Calculated properties

When GaCuGe₂P₄ (I4̄) is calculated with r2SCAN+rVV10, the volume is 19.2 Å3/atom.
We ran r²SCAN on AlFe₁₆Ti₇Si₈ (Fm3̄m) and found that its volume is 11.2 Å3/atom.
We ran r²SCAN on BaZn13 (Fm-3c) and found that its volume is 16.2 Å3/atom.
We ran r2SCAN+rVV10 on thorium tritelluride (ThTe₃) (Cmcm) and found that its volume is 31.9 Å3/atom.
We ran r2SCAN+rVV10 on cadmium dichloride (CdCl₂) (R3̄m) and found that its volume is 24.7 Å3/atom. Measurements on CdCl2 (R-3m) find a volume of 24.94 Å³/atom (diffraction).
When Ba₂SeO₅ (I4mm) is calculated with r²SCAN, the volume is 17.1 Å3/atom.
When KInBr4 (Pnna) is calculated with r2SCAN+rVV10, the volume is 34.5 Å3/atom. As measured, it has a volume of 35.49 Å³/atom (diffraction).
We ran r2SCAN+rVV10 on Sr5In4N2 (Immm) and found that its volume is 26.4 Å3/atom.
When CsTa₂O₆H (Cc) is calculated with r²SCAN, the volume is 14.8 Å3/atom.
We ran PBEsol on ScHf2S4 (Cmmm) and found that its volume is 18.5 Å3/atom.
We ran r2SCAN+D4 on GeSF₂ (I4̄m2) and found that its volume is 17.3 Å3/atom.
When cubic rubidium calcium tribromide is calculated with r2SCAN+rVV10, the volume is 35.7 Å3/atom.
We ran r2SCAN+rVV10 on Ru₂KAs₂ (I4/mmm) and found that its volume is 21.0 Å3/atom.
When CdLiAs (P4/nmm) is calculated with r²SCAN, the volume is 20.9 Å3/atom.
We ran r2SCAN+rVV10 on MgNiN (P-6m2) and found that its volume is 13.5 Å3/atom.
We ran r2SCAN+rVV10 on indium selenobromide (InSeBr) (Pmmn) and found that its volume is 27.8 Å3/atom.
We ran r²SCAN on Cu₂CeLiP₂ (P3̄m1) and found that its volume is 15.6 Å3/atom.
We ran r²SCAN on Al₂SrH₂ (P3̄m1) and found that its volume is 16.9 Å3/atom. When Al2SrH2 (P-3m1) is measured, the volume is 16.75 Å³/atom (diffraction).
When pilsenite (Bi₄Te₃) (R3̄m) is calculated with rev-vdW-DF2, the volume is 34.7 Å3/atom. When it is measured, the volume is 34.22 Å³/atom (diffraction).
When Tm2NiPd3In2 (Pn-3m) is calculated with r²SCAN, the volume is 18.1 Å3/atom.
When aluminum orthotantalate (AlTaO₄) (C2/m) is calculated with r²SCAN, the volume is 11.8 Å3/atom. In experiments on it, the volume is 11.73 Å³/atom (diffraction).
When TiCaLi₂O₄ (Pmn2₁) is calculated with r²SCAN, the volume is 11.8 Å3/atom.
We ran r²SCAN on Mn₂BaP₂ (I4/mmm) and found that its volume is 21.3 Å3/atom. As measured, it has a volume of 21.29 Å³/atom (diffraction).
We ran r2SCAN+rVV10 on CuBr₂Cl₅ (P2₁/m) and found that its volume is 27.3 Å3/atom.
We ran r2SCAN+rVV10 on NaH₂F₆B (C2) and found that its volume is 11.9 Å3/atom.
We ran r2SCAN+rVV10 on Ge₃Se₂Br₂ (P2₁) and found that its volume is 26.1 Å3/atom.
We ran r²SCAN on AlMg₂B₆ (P6/mmm) and found that its volume is 9.1 Å3/atom.
When NaAl(CO3)2 (R-3) is calculated with r²SCAN, the volume is 9.7 Å3/atom.
We ran r²SCAN on LiCdSn4 (P4/mmm) and found that its volume is 24.6 Å3/atom.
We ran HSE06 on RbAgCl2 (Cmcm) and found that its volume is 31.0 Å3/atom.
We ran r2SCAN+rVV10 on Cd2SnSe4 (I-4) and found that its volume is 28.2 Å3/atom.
We ran PBEsol on yttrium hexaboride (YB₆) (Pm3̄m) and found that its volume is 9.7 Å3/atom.